Compound; Symmetry; Case; Method; Remark; Average volume per atom [Å3/atom]; experimental value
P5 Ti4; I4/m, No. 87; -; HSE06; -; 16.3; -
La1 Pd1 Si1 Sn2; I4mm, No. 107; -; r²SCAN; -; 23.0; -
ordered PbS0.5Se0.25Te0.25; I-4m2, No. 119; at 1 GPa; r²SCAN; -; 29.0; -
Bi2 Se2 Te1; R3m, No. 160; -; HSE06+D3(BJ); -; 28.8; Bi2 Se2 Te1 (R-3m): volume = 29.43 Å³/atom (diffraction)
Ag1 Au1 Fr2 S2; C2/m, No. 12; -; r²SCAN; doubtful: two programs disagree under PBEsol; 35.6; -
ordered In0.5Ga0.5Sb; I-42d, No. 122; -; PBEsol; -; 31.4; -
Al2 Cd2 Ga1; P2/m, No. 10; -; r²SCAN; -; 19.7; -
Hf2 N4 V1 Zr1; Pmm2, No. 25; -; PBEsol; -; 10.8; -
Al1 Ga1 Se5; I-4, No. 82; -; LDA+SOC; -; 23.0; -
ordered MgSn0.5Ge0.5Se3; R3, No. 146; -; HSE12s; -; 23.2; -
Bi1 Sc2 Se1; R-3m, No. 166; -; HSE06; -; 23.3; -
ordered Ta0.5Nb0.5SiC2; P3m1, No. 156; -4.5% biaxial strain in the (10-10) plane; TM; -; 11.4; -
Ga1 La1 Pt2 Ti1; I-4m2, No. 119; -; PET-MAD-S 1.6 (machine-learned potential); -; 19.9; -
GaBiS3; P21/m; -; r2SCAN+rVV10+SOC; -; 23.9; -
ordered Cs0.5Rb0.5Li2Sb; Pmm2, No. 25; -; AM05; -; 30.6; -
Ag1 Cu1 Sr1 Te2; I-4m2, No. 119; -; PBEsol; -; 25.0; -
Al4 Ni1 Pd1 Ru4; Amm2, No. 38; -0.5% uniaxial strain along [001]; HSE06; -; 13.1; -
ordered Sn0.125Ge0.875; I-42m, No. 121; -; PET-OMAD-S (machine-learned potential); -; 24.2; -
Bi1 Co2 Ga1 Nb2; I-42d, No. 122; -; PET-OMat-S (machine-learned potential); -; 17.4; -
Nb2VS3; R32; -; SCAN; -; 15.0; -
In2 Mg1; R32, No. 155; -; N12; -; 23.9; -
Ag3 Al2 La1; P6/mmm, No. 191; -; r²SCAN; -; 20.2; volume = 20.21 Å³/atom (diffraction)
O6 Pb1 Sn1 Sr2; P2_1/c, No. 14; at 4 GPa; r²SCAN; -; 13.6; -
Hf4Si2AsPTe4; I-42m; -; HSE06+D3(BJ); -; 20.8; -
trigonal barium disilicide; P-3m1, No. 164; -0.75% biaxial strain in the (0001) plane; PET-OMAD-S (machine-learned potential); -; 24.4; unstrained BaSi2 (P-3m1): volume = 25.20 Å³/atom (diffraction)
Ba2SrRuO6; R-3; -; MACE-MPA-0 (machine-learned potential); not the ground state; 16.1; -
Sr2AlO3H; I4mm; at 3 GPa; PBEsol; -; 12.4; -
I6 V1 Zr1; P-31m, No. 162; -; PET-OMat-S+D3(BJ) (machine-learned potential); not the ground state; 35.8; -
Ag1 Br6 Cs2 P1; Fm-3m, No. 225; -; SevenNet-l3i5 (machine-learned potential); -; 33.0; -
Ba1 Fe1 La2; R3m, No. 160; -; MACE-MPA-0 (machine-learned potential); -; 36.5; -
C4 Nb1 Si3; P3m1, No. 156; -; GFN1-xTB (tight binding); -; 11.9; -
N2 Sr1 Ta1; R-3m, No. 166; -; SG4; -; 12.9; -